Simulation summary

| formula | space group | system | method | remark | result | measured |
|---|---|---|---|---|---|---|
| InGaAl2N4 | I-42m | neutral In-on-Al antisite, 40-atom cell | HISS | - | theoretical largest E$_{g}$ near the Fermi energy 3.876 eV; theoretical E$_{gap}$ (HOMO-LUMO) 3.876 eV | - |
| triclinic La$_{3}$SbO$_{3}$ | P$\bar{1}$, no. 2 | Ge substituting for Sb, 1 in 4 | HSE12s | doubtful | theoretical largest E$_{g}$ near the Fermi energy 0.705 eV; total magnetic moment per cell 0.000 μ_B; maximum spin magnetic moment on a single atom 0.000 μ_B | - |
| trigonal sodium fluorotitanate (Na$_{2}$TiF$_{6}$) | P$\bar{3}$1m, no. 162 | neutral Ti on the Na site, 27-atom cell | r²SCAN+D3(BJ) | doubtful: the run may have ended in a false, metastable or unconverged electronic or spin state | theoretical largest E$_{g}$ near the Fermi energy 4.737 eV; theoretical E$_{gap}$ (HOMO-LUMO) 0.000 eV | - |
| monoclinic ordered Sr$_{0.5}$Ca$_{0.5}$O$_{2}$ | C2, no. 5 | - | AM05 | - | theoretical largest E$_{g}$ near the Fermi energy 2.924 eV; theoretical E$_{gap}$ (HOMO-LUMO) 2.924 eV | - |
| hexagonal RbCdCO$_{3}$F | P$\bar{6}$c2, no. 188 | - | HSE06 | - | theoretical largest E$_{g}$ near the Fermi energy 4.972 eV; theoretical E$_{gap}$ (HOMO-LUMO) 4.972 eV | band gap 5.35 eV (optical absorption edge) |
| triclinic Na$_{2}$Ba$_{2}$UO$_{2}$S$_{4}$ | P$\bar{1}$, no. 2 | P substituting for O, 1 in 6 | HSE06 | doubtful | theoretical largest E$_{g}$ near the Fermi energy 1.491 eV | - |
| trigonal caesium bismuth bromide | - | Cl substituting for Br (next to 1 Bi), 1 in 18 | HSE06 | doubtful: the cells may differ in a second way, such as a distortion that only some of them made, so their differences needn't come from the stated change | theoretical largest E$_{g}$ near the Fermi energy 3.387 eV; theoretical E$_{gap}$ (HOMO-LUMO) 3.387 eV | Cs3Bi2Br9 (P-3m1): optical gap 2.84 eV (at the exciton peak, at room temperature, by spectroscopic ellipsometry, on a single crystal) |
| monoclinic Pb$_{7}$S$_{5}$Se$_{2}$ | C2/m, no. 12 | Au substituting for Pb (site 4 of 4), 1 in 21 | r²SCAN | - | theoretical largest E$_{g}$ near the Fermi energy 0.723 eV; theoretical E$_{gap}$ (HOMO-LUMO) 0.000 eV | - |
| thortveitite-type scandium pyrosilicate | - | Cu substituting for Si, 25% Cu | HSE06 | - | theoretical largest E$_{g}$ near the Fermi energy 3.326 eV; theoretical E$_{gap}$ (HOMO-LUMO) 1.442 eV; total magnetic moment per cell 2.996 μ_B; maximum spin magnetic moment on a single atom 1.133 μ_B | - |
| monoclinic Si$_{4}$C | C2, no. 5 | - | rMS-RPBEl | - | theoretical largest E$_{g}$ near the Fermi energy 0.704 eV; theoretical E$_{gap}$ (HOMO-LUMO) 0.704 eV | Si0.8C0.2 (alloy, amorphous): band gap 2.0 eV (film, plasma-deposited from SiH4 and C2H4) |
| tetragonal LiLa$_{2}$AuO$_{2}$Se$_{2}$ | P$\bar{4}$m2, no. 115 | Mg substituting for Li, 1 in 4 | HSE06 | - | theoretical largest E$_{g}$ near the Fermi energy 2.058 eV; theoretical E$_{gap}$ (HOMO-LUMO) 0.000 eV | - |
| Cs2Na3LiAs2 | Pm | neutral Cs vacancy (site 2 of 2), 32-atom cell | PBEsol | - | theoretical largest E$_{g}$ near the Fermi energy 0.371 eV; theoretical E$_{gap}$ (HOMO-LUMO) 0.000 eV | - |